Simulation summary

r2SCAN meta-GGA run on Na4Sc3InSi8O24 in P2, monoclinic finished: formation energy = -3.0 eV/atom
r2SCAN meta-GGA run on Zr3PtC in Cmcm finished: density = 9.02 g/cm³, energy above competing phases = -16 meV/atom, cohesive energy = 7.02 eV/atom, states at Fermi level = 0.52 per eV per atom
r2SCAN meta-GGA run on Hf2Zn3 in I4/mmm, tetragonal finished: resistivity at 300 K of a square wire 8 nm wide in r2SCAN = 28.1 μΩ cm
r2SCAN meta-GGA run on GdMgIn in P-62m finished: volume = 26 Å³/atom
r2SCAN meta-GGA run on Cr3TiN4 in Pm-3m, cubic, species: N2 finished: energy to give off N2 = 3.43 eV per molecule, mass that the first step gives off as N2 = 16.2 %
HSE06 hybrid DFT run on GaTe in P63/mmc, hexagonal finished: calculated band gap = 1.5 eV [experiment: GaTe (P63/mmc): smallest direct gap 1.45 eV (film, optical transmission)]
r2SCAN meta-GGA run on Zr5In3 in P63/mcm, hexagonal finished: density = 7.21 g/cm³, energy above competing phases = 41 meV/atom, cohesive energy = 4.78 eV/atom, states at Fermi level = 1.04 per eV per atom
Boltzmann equation in r²SCAN run on Cd2ZrO4 in P4322, tetragonal finished: share of the lattice thermal conductivity that is tunnelling between modes at 300 K by the Boltzmann equation in r2SCAN = 8.48 %, ratio of the best direction's lattice thermal conductivity to the worst's at 300 K by the Boltzmann equation in r2SCAN = 1.09, lattice thermal conductivity in its worst direction at 300 K by the Boltzmann equation in r2SCAN = 5.13 W/(m K), mean width of the phonons, as a share of their frequency, at 300 K by the Boltzmann equation in r2SCAN = 3.14 %, mean lattice thermal conductivity in r2SCAN at 300 K = 5.27 W/(m K)
r²SCAN+rVV10 run on GaSn2Bi in I-42d finished: ratio of the second-greatest to the greatest of the three principal plasma energies = 1, share of sunlight that a flat surface absorbs = 52 %, transmittance of daylight through a film 10 nm thick = 26 %, plasmonic quality −ε1/ε2 at 633 nm = 0.00, reflectance at 633 nm = 42 %, contrast of the reflectance between polarisations at 633 nm = 0 points
r²SCAN+rVV10 run on Zr2Ga3 in Fdd2, (120) surface finished: surface energy = 1.9 J/m2
r2SCAN meta-GGA run on Ag3CuS2 in I41/a, tetragonal finished: calculated least direct gap = 1.35 eV [experiment: Ag3CuS2 (room-temperature tetragonal, I41/amd): band gap 1.05 eV (powder, 300 K, diffuse reflectance)]
HSE06 hybrid DFT run on Sc2In4O9 in P-3c1, trigonal finished: formation energy = -2.3 eV/atom
r2SCAN meta-GGA run on K2LiVO4 in C2/m, monoclinic finished: shear modulus = 15 GPa, Young's modulus = 40 GPa
r2SCAN meta-GGA run on MoRh2 in Pnma finished: bulk modulus = 291 GPa
DFT (PBEsol) run on LaNiSi2(131) in Cmcm, orthorhombic, treated as non-magnetic finished: surface energy = 1.4 J/m2
r2SCAN meta-GGA run on 2H-TaS2 in P63/mmc, wavelength: 800, thickness: 10 finished: contrast of the reflectance between polarisations at 800 nm = 6 points